Simulation summary

When KCa2TaO5 [Immm, #71] is calculated with MACE-MPA-0 (machine-learned potential) (remark: without LO-TO splitting), the ω_max(Γ) is 703 1/cm. We ran HSE on LuTaAs2 [P63/mmc, #194] and found that its elastic stiffness constant C33 is 210.3 GPa, its elastic stiffness constant C44 is 97.98 GPa, its Poisson's ratio (Voigt–Reuss–Hill average) is 0.254, its longitudinal sound speed in the polycrystalline material is 4.613 km s⁻¹, its polycrystalline transverse sound velocity is 2.650 km s⁻¹ and its elastic Debye temperature θ_D is 323.9 K. When Cs2LaBiS4 [P2/m, #10] is calculated with SevenNet-l3i5 (machine-learned potential), the bulk modulus K is 36 GPa. We ran PET-OMAD-S (machine-learned potential) on Mo6SnPt [Pm-3, #200] and found that its Hill shear modulus is 116.2 GPa, its isotropic Young's modulus in the Voigt–Reuss–Hill (VRH) scheme is 301.3 GPa, its ω_max(Γ) of the simulation cell is 255.8 1/cm, its Mo3Sn–Mo3Pt mixing energy (Pm-3n endmembers as reference) is -18.26 meV per atom, its Poisson's ratio (Voigt–Reuss–Hill average) is 0.297 and its longitudinal sound speed in the polycrystalline material is 5.841 km s⁻¹. We ran HSE on Sr2Sn4SbAs3 [Cm] and found that its volume is 29 Å^3/atom. We ran GGA-PBEsol on TaMoIr2 [I-4m2, #119] and found that its ΔH_f is -0.3 eV per atom. We ran HSE03 on Lu2B [Fm-3m, #225] and found that its lowest zone-center optical phonon frequency (negative if imaginary) is 133.2 1/cm. When indium(II) selenide [C2/m, #12] (+0.75% (100) biaxial strain) is calculated with r2SCAN+D3(BJ) (remark: doubtful: it relaxed to a cell whose proportions differ from the given one's by over 8%; without LO-TO splitting), the ω_max(Γ) is 221 1/cm. As measured, unstrained InSe (gamma (layered), R3m) has a highest zone-centre phonon of 227 cm⁻¹ (Raman). We ran revTPSS on Mg2NiAu [Fm-3m] and found that its DOS within ~0.2 eV of E_F is 0.426 states/eV per atom and its mean magnitude of the group velocity on the Fermi surface is 8.118 10⁵ m/s. We ran rVV10 on Ti2HgCl4 [C2/m, #12] and found that its bulk modulus K is 21 GPa. We ran HSE on Ta3VW4 [P4/mmm, #123] and found that its volume is 16 Å^3/atom. When ScPt2Ag [P4/mmm, #123] is calculated with PET-OMAD-S (machine-learned potential), the volume is 16 Å^3/atom.